First-principles data

When BaIPPb (Pmm2, No. 25) is calculated with PET-OMAD-S (machine-learned potential) (remark: without LO-TO splitting), the ω_max(Γ) is 261 cm^-1.

We ran PET-OMat-S+D3(BJ) (machine-learned potential) on Al₂NP (Amm2, No. 38) (remark: doubtful: it relaxed to a cell whose proportions differ from the given one's by over 8%; without LO-TO splitting) and found that its ω_max(Γ) is 881 cm^-1.

When CdZn2SSe2 (P3m1) is calculated with DFT (PBEsol) (remark: without LO-TO splitting), the ω_max(Γ) is 310 cm^-1.

When B₂In₄P₃Sb₃ (P3m1, No. 156) is calculated with PET-OMAD-S (machine-learned potential) (remark: without LO-TO splitting), the ω_max(Γ) is 665 cm^-1.

When titanium orthosilicate (TiSiO₄) (Cmmm, No. 65) (under biaxial strain of +0.5% in the (010) plane) is calculated with rigid-ion Morse (force field) (remark: without LO-TO splitting), the ω_max(Γ) is 945 cm^-1.

When ZrCuPb2 (P4/nmm) is calculated with PET-MAD-S 1.6 (machine-learned potential) (remark: without LO-TO splitting), the ω_max(Γ) is 159 cm^-1.

We ran r2SCAN meta-GGA on B2 GaRu (remark: without LO-TO splitting) and found that its ω_max(Γ) is 209 cm^-1.

When HfZr3O8 (I-42m) (at 12 GPa) is calculated with SevenNet-l3i5+D3(BJ) (machine-learned potential) (remark: without LO-TO splitting), the ω_max(Γ) is 701 cm^-1.

We ran r2SCAN meta-GGA on Pt₂Si₂Th (P4/nmm, No. 129) (under biaxial strain of -1% in the (001) plane) (remark: without LO-TO splitting) and found that its ω_max(Γ) is 372 cm^-1.

Measurements on HgS (F-43m) find a highest zone-centre phonon of 177 cm⁻¹ (film, optical spectra). We ran PET-MAD-S 1.6 (machine-learned potential) on mercury sulfide (HgS) (F-43m, No. 216) (in the HgSe lattice) (remark: without LO-TO splitting) and found that its ω_max(Γ) is 87 cm^-1.

When AgCuIr (P3m1, No. 156) is calculated with PET-OMat-S (machine-learned potential) (remark: without LO-TO splitting), the ω_max(Γ) is 219 cm^-1.

We ran DFT (PBE) on InAlPAs (R3m) (remark: without LO-TO splitting) and found that its ω_max(Γ) is 370 cm^-1.

When zinc silicon nitride (ZnSiN₂) (R3m, No. 160) (under biaxial strain of -2.4% in the (0001) plane) is calculated with PET-OMat-S+D3(BJ) (machine-learned potential) (remark: without LO-TO splitting), the ω_max(Γ) is 1037 cm^-1.

We ran MACE-MPA-0 (machine-learned potential) on Fe₄GdSc (F-43m, No. 216) (remark: not the ground state; without LO-TO splitting) and found that its ω_max(Γ) is 249 cm^-1.

In the lab, unstrained C (diamond, Fd-3m) shows a highest zone-centre phonon of 1332 cm⁻¹ (single crystal, T2g, Raman). When C (Fd-3m) (+3.6% shear strain between [110] and [001]) is calculated with DFT (PBEsol) (remark: without LO-TO splitting), the ω_max(Γ) is 1356 cm^-1.

We ran DFT (PBE) on GeZr2SiO8 (Cmm2) (on the lattice of HfZr2SiO8) (remark: without LO-TO splitting) and found that its ω_max(Γ) is 735 cm^-1.

In the lab, Si0.5Ge0.5 (diamond-type random alloy, Fd-3m) shows a highest zone-centre phonon of 490 cm⁻¹ (film, 300 K, Raman scattering). We ran Tersoff (force field) on ordered Si₀.₅Ge₀.₅ (P6₃/mmc, No. 194) (under uniaxial strain of +1.2% in the [11-20] direction) (remark: without LO-TO splitting) and found that its ω_max(Γ) is 500 cm^-1.

We ran SevenNet-0 (machine-learned potential) on ordered InTe₀.₅S₀.₅ (R-3m, No. 166) (remark: without LO-TO splitting) and found that its ω_max(Γ) is 113 cm^-1.

We ran WC on HfMnSi (P6₃/mmc, No. 194) (remark: doubtful; without LO-TO splitting) and found that its ω_max(Γ) is 402 cm^-1.

We ran PET-OMat-S (machine-learned potential) on Ni₃Pd₃Sn₂ (Pmm2, No. 25) (remark: without LO-TO splitting) and found that its ω_max(Γ) is 222 cm^-1.

When AlIr₂Ti (P4/mmm, No. 123) is calculated with MACE-MPA-0 (machine-learned potential) (remark: without LO-TO splitting), the ω_max(Γ) is 293 cm^-1.

When O₈V₃W (C2/m, No. 12) is calculated with MACE-MPA-0 (machine-learned potential) (remark: without LO-TO splitting), the ω_max(Γ) is 730 cm^-1.

We ran DFT (PBEsol) on purple plague (AuAl2) (Fm-3m) (remark: without LO-TO splitting) and found that its ω_max(Γ) is 266 cm^-1.

When Nb2Al2CN3 (Cmmm) is calculated with PET-MAD-S 1.6 (machine-learned potential) (remark: without LO-TO splitting), the ω_max(Γ) is 763 cm^-1.